Simulation summary

PBE gives YSc2GaN4 in I4/mmm, #139 an average volume per atom of 12 Å3/atom. PET-OMat-S+D3(BJ) (machine-learned potential) gives Se in P3_121, #152 (-3% biaxial strain in the (0001) plane) an average volume per atom of 24 Å3/atom. When unstrained Se (P3221) is measured, the volume is 27.10 Å³/atom (diffraction). PBE gives Ga2NAs in P-4m2, #115 an average volume per atom of 17 Å3/atom. PBE predicts that CuMnP in P4/nmm, #129 (-1.2% uniaxial strain along [100]) has an average volume per atom of 12 Å3/atom. LDA gives AgCuCr2Se4 in Cm, #8 (+2% biaxial strain in the (001) plane) an average volume per atom of 19 Å3/atom. PET-OMAD-S (machine-learned potential) predicts that HfWO4 in P2_1, #4 (+1.2% uniaxial strain along [100]) has an average volume per atom of 11 Å3/atom. LDA gives InGaO3 in R3c, #161 an average volume per atom of 11 Å3/atom. In the lab, InGaO3 (P63/mmc) shows a volume of 11.42 Å³/atom (diffraction). SevenNet-l3i5 (machine-learned potential) gives Mg3ZnSe4 in Cm an average volume per atom of 26 Å3/atom. r²SCAN predicts that ScIn2AlO6 in P-6m2 has an average volume per atom of 12 Å3/atom. PBE predicts that NaNCO in R3m, #160 (+2.4% uniaxial strain along [0001]) has an average volume per atom of 15 Å3/atom. In the lab, unstrained NaNCO (R3m) shows a volume of 13.93 Å³/atom (diffraction). MACE-MPA-0+D3(BJ) (machine-learned potential) gives LiH2N in I-4 an average volume per atom of 8 Å3/atom. As measured, it has a volume of 8.15 Å³/atom (diffraction). PBE gives NbVN2 in Cm, #8 an average volume per atom of 10 Å3/atom. PET-OMAD-S (machine-learned potential) gives Li2NbBiO6 in R-3, #148 (+1.5% uniaxial strain along [0001]) an average volume per atom of 11 Å3/atom. PW91 gives rutile WO2 in P42/mnm an average volume per atom of 11 Å3/atom. In the lab, WO2 (P21/c) shows a volume of 11.09 Å³/atom (diffraction). AM05 predicts that tetragonal CsO2 (-1% biaxial strain in the (001) plane) has an average volume per atom of 23 Å3/atom. Experimentally, unstrained CsO2 (I4/mmm) has a volume of 24.55 Å³/atom (diffraction). r²SCAN gives GaAl in C2/m an average volume per atom of 17 Å3/atom. r²SCAN+rVV10 predicts that ordered HgSe0.5S0.5 in P-4m2, #115 has an average volume per atom of 27 Å3/atom. PBE predicts that Al2SeS in Pmn21 (-0.5% uniaxial strain along [001]) has an average volume per atom of 25 Å3/atom. EAM (force field) gives ordered W0.6Mo0.4 in Fmmm, #69 (-3% biaxial strain in the (001) plane) an average volume per atom of 15 Å3/atom. LDA gives SrReH9 in P6_3/mmc, #194 an average volume per atom of 8 Å3/atom. PBEsol predicts that MgCo6Ge6 in P6/mmm, #191 (+2.4% uniaxial strain along [11-20]) has an average volume per atom of 13 Å3/atom. In the lab, unstrained MgCo6Ge6 (P6/mmm) shows a volume of 13.27 Å³/atom (diffraction). PBE predicts that PbB2GeO6 in R-3, #148 has an average volume per atom of 12 Å3/atom. PBEsol gives Co2NiFe in I4/mmm an average volume per atom of 11 Å3/atom. r²SCAN gives L12 LaPd3 an average volume per atom of 19 Å3/atom. Experimentally, it has a volume of 18.98 Å³/atom (diffraction). PBE gives PbZrO3 in P4mm an average volume per atom of 15 Å3/atom. As measured, PbZrO3 (Pbam) has a volume of 14.27 Å³/atom (100 K, diffraction). PBEsol gives PbSi7 in Cm an average volume per atom of 22 Å3/atom. LDA predicts that rhombohedral Bi2Se3 has an average volume per atom of 27 Å3/atom. In the lab, it shows a volume of 28.38 Å³/atom (diffraction). rev-vdW-DF2 gives tetragonal WSi2 (-2% uniaxial strain along [100]) an average volume per atom of 13 Å3/atom. When unstrained WSi2 (I4/mmm) is measured, the volume is 13.48 Å³/atom (diffraction). r²SCAN gives ZrVN2 in R-3m, #166 (at 2 GPa) an average volume per atom of 10 Å3/atom. PBEsol predicts that PbTiO2Te in I4mm, #107 has an average volume per atom of 17 Å3/atom. AM05 predicts that NaAgLu2O4 in I-4m2, #119 has an average volume per atom of 13 Å3/atom. GFN1-xTB (tight binding) gives Si4C in C2/m, #12 (at 3 GPa) an average volume per atom of 17 Å3/atom.